DFT results

formula; symmetry; method; atomic volume [Å³/atom]; lab value
hcp Ni; P63/mmc; r2SCAN meta-GGA; 10.6; Ni (Fm-3m): volume = 10.94 Å³/atom (diffraction)